Calculated properties

| formula | symmetry | case | method | remark | result | observed |
|---|---|---|---|---|---|---|
| HfZrVS6 | P3m1 | - | BLYP | - | magnetic moment 0.18 μ_B/atom | - |
| TaMoSe2Te2 | P3m1 | +2.4% biaxial strain in the (0001) plane, other dimensions held | WC | - | near-Fermi-level density of states (DOS, window half-width ≈ 0.2 eV) 0.511 states/eV per atom | - |
| Ga4AlAs3Sb2 | Cm | - | SevenNet-l3i5 (machine-learned potential) | - | heat of formation -0.27 eV atom⁻¹ | - |
| Hf3ZrC3N | Pmmm | - | rSCAN | doubtful: it includes the strain energy of another functional's geometry | heat of formation -1.43 eV atom⁻¹ | - |
| Ti2TaRu3 | P4/mmm | - | DFT (PBE) | - | heat of formation -0.61 eV atom⁻¹ | - |
| Ru2IrNi | Pmm2 | - | AM05 | - | calculated Eg 0.00 eV | - |
| CrMoC2 | P4/mmm | on the lattice of CrTaC2 | revPBE | - | single-crystal elastic constant C12 136.3 GPa; single-crystal elastic constant C13 92.40 GPa; single-crystal elastic constant C33 478.0 GPa; single-crystal elastic constant C44 102.9 GPa; largest atomic spin magnetic moment 1.936 μB | - |
| ZnSe | P63mc | on the lattice of ZnS | DFT (PBEsol) | without LO-TO splitting | highest phonon wavenumber at q = 0 (without LO–TO splitting) 278 cm^-1 | unstrained ZnSe (zinc blende, F-43m): highest zone-centre phonon = 205 cm⁻¹ (powder, 300 K, Raman scattering) |
| FeNiO2 | P3m1 | -3.6% biaxial strain in the (0001) plane | DFT (PBE) | - | εzz (z normal to the (0001) plane) 5.032 % | - |
| Li4TiCO6 | C2 | - | r2SCAN meta-GGA | doubtful | effective mass of electrons 8.08 m0 | - |
| PbTe | P63/mmc | - | RPBE | doubtful: it includes the strain energy of another functional's geometry | ΔE relative to the B1 phase 59.52 meV per atom | - |
| SrHfO3 | Imma | - | HSE06 hybrid DFT | - | calculated direct gap Eg,dir 5.683 eV | SrHfO3 (Pnma): band gap = 6.1 eV (film, spectroscopic ellipsometry) |
| LaSc5Al2O12 | Cm | - | r2SCAN meta-GGA | - | heat of formation -3.65 eV atom⁻¹ | - |
| Zr2HfTiO8 | Immm | - | DFT (PBEsol) | - | V/N 12.0 Å³ per atom | - |
| MoMn3O8 | P2/m | - | DFT-LDA | - | magnetic moment 0.28 μ_B/atom | - |
| heazlewoodite (Ni3S2) | - | +1.5% biaxial strain in the (0001) plane | MACE-MPA-0 (machine-learned potential) | - | wavenumber of the lowest-lying optical phonon at the Brillouin zone centre (negative if imaginary) 135.5 cm^-1 | - |
| layered perovskite Li2La2Ti3O10 | - | +1% biaxial strain in the (110) plane | DFT (PBEsol) | - | calculated Eg 2.08 eV | unstrained Li2La2Ti3O10 (I4/mmm): band gap = 3.64 eV (powder) |
| In4ScAlN6 | P3m1 | at 5 GPa | DFT (PBEsol) | - | relative change in volume ΔV/V0 -3.137 % | - |
| Ti4MoN5 | C2/m | -3% biaxial strain in the (001) plane, other dimensions held | DFT (PBEsol) | - | average nearest-neighbor distance 2.041 angstrom; shortest bond length from Ti to its first coordination sphere 2.018 angstrom; longest Ti bond length in the first coordination shell 2.154 angstrom | - |
| Sn5CdO6 | Pmm2 | -0.5% biaxial strain in the (001) plane | PBE+D3(BJ) | - | a-axis lattice constant 3.836 angstrom; b-axis length 11.35 angstrom; c lattice constant 4.681 angstrom; density ρ 6.537 g cm⁻³; average nearest-neighbor distance 2.189 angstrom; shortest bond length from Cd to its first coordination sphere 2.248 angstrom | - |
| Pb2Si | Imm2 | - | PET-OMAD-S (machine-learned potential) | - | wavenumber of the lowest-lying optical phonon at the Brillouin zone centre (negative if imaginary) 12.06 cm^-1 | - |
| SnSi3C2Ge2 | Pmm2 | +3% biaxial strain in the (001) plane, other dimensions held | GFN1-xTB (tight binding) | - | near-Fermi-level density of states (DOS, window half-width ≈ 0.2 eV) 0.209 states/eV per atom; elastic strain energy 22.70 meV per atom; average in-plane stress (tensile positive) 6.773 GPa | - |
| LaAuO2 | R-3m | at 10 GPa | DFT (PBEsol) | doubtful | double refraction (ne − no) -0.095 | - |
| CSi9 | Cm | -3.6% uniaxial strain along [001] | Tersoff (force field) | - | V/N 17.2 Å³ per atom | - |